Computed values

PBEsol predicts that AgInTe₂ (silver indium telluride) in R3̄m has a calculated band gap of 0.0 eV. Experimentally, AgInTe2 (I-42d) has a band gap of 1.04 eV.